Computed values

Crystal, Symmetry, System, Method, Remark, Volume [Å³ per atom], observed
Al1 Co1 Ga1 Y1, "Cmc2_1, orthorhombic", -, GGA-PBEsol, -, 16.9, -
Pd3 Ru1 Te6, "Cm, monoclinic", -, MACE-MPA-0 (machine-learned potential), -, 24.9, -
Hf2 Nb1 S8 Zr1, "P3m1, trigonal", -, rev-vdW-DF2, -, 21.4, -
Co1 Mg1 Sn2, "Cmcm, orthorhombic", -, r²SCAN, -, 19.1, -
MoNi5, Cmmm, -, GGA-PBEsol, -, 11.1, -
H1 Hf1 I1 Te1, "R3m, rhombohedral", -, rVV10, -, 23.3, -
Fr3 Lu2 S6 Y1, "C2/m, monoclinic", at 1 GPa, GGA-PBEsol, -, 27.3, -
Ag2 As1 K2 P1 Rb2, "P1, triclinic", P1 order with 50% unlike pairs, r²SCAN, -, 30.5, -
Co4 Fe2 Mn1 Pt2, "P3m1, trigonal", +1% biaxial strain in the (0001) plane, GGA-PBEsol, -, 12.2, -
Sb2 Te3, "I4_1md, tetragonal", -, GGA-PBEsol, -, 33.5, Sb2 Te3 (R-3m): volume = 31.24 Å³/atom (diffraction)
Cr1 Cu2 Fe5, "I4/mmm, tetragonal", -, PET-OMat-S (machine-learned potential), -, 11.7, -
Al1 Lu3 Ru2, "P4/mmm, tetragonal", -2.4% biaxial strain in the (001) plane, PET-OMAD-S (machine-learned potential), -, 18.6, -
In2 O7 Ti2, "C2/m, monoclinic", -2% biaxial strain in the (001) plane, GGA-PBEsol, -, 13.4, -
Ag3 As1 S3 Te1, "R3m, rhombohedral", -, HSE, -, 35.5, -
Ta4ZnTlC2, P-6m2, -, GGA-PBEsol, -, 14.8, -
Sr, "Im-3m, cubic", -1.5% biaxial strain in the (111) plane, DFT-LDA, -, 46.4, unstrained Sr (Fm-3m): volume = 56.32 Å³/atom (diffraction)
Ge1 Ru4 Si3, "R3, rhombohedral", +2.4% uniaxial strain along [1-100], GGA-PBEsol, -, 13.3, -
Al1 Mo8 Ni1 W2, "P-1, triclinic", -, HSE, -, 15.1, -
As7 B3 Ga4, "R3m, rhombohedral", -, GGA-PBEsol, -, 18.7, -
Ga5 Ni2 Rh1 Ru2, "R-3m, rhombohedral", -, GGA-PBEsol, -, 12.9, -
Co6 Mo7, "R-3m, rhombohedral", -, HSE, -, 12.7, -
NiPt2, Cmmm, -, GGA-PBEsol, doubtful: two programs disagree under PBEsol, 13.6, -
CP2OSe2, P212121, -, rev-vdW-DF2, -, 22.2, -
As3 Mn4 Ru8 Sb1, "Pm-3m, cubic", -2.25% uniaxial strain along [001], BEEF-vdW, -, 14.1, -
Cu1 F1 Se1 Sr1, "P4/nmm, tetragonal", -1.5% biaxial strain in the (001) plane, CHGNet 0.3.0 (machine-learned potential), -, 18.6, unstrained Cu1 F1 Se1 Sr1 (P4/nmm): volume = 18.25 Å³/atom (diffraction)
Hf2 S7 Se1 Zr2, "Cm, monoclinic", at 8 GPa, r²SCAN, -, 20.8, -
Al1 Nd1 Si2, "P-3m1, trigonal", +1.6% biaxial strain in the (0001) plane, HSE, -, 21.0, -
Al1 In3 N2 P2, "Pmm2, orthorhombic", -, r²SCAN-L, -, 18.8, -
Co5 Cu1 Ti6, "Cmmm, orthorhombic", +2% biaxial strain in the (100) plane, r²SCAN, doubtful, 13.9, -
Mg2 S1 Se3 Sn2, "P3m1, trigonal", -, GGA-PBEsol, -, 29.6, -
Al5 As4 In2 P3, "R3m, rhombohedral", at 2 GPa, GGA-PBEsol, -, 22.6, -
Co4 Si1 V3, "Pmmm, orthorhombic", -, GGA-PBEsol, -, 11.3, -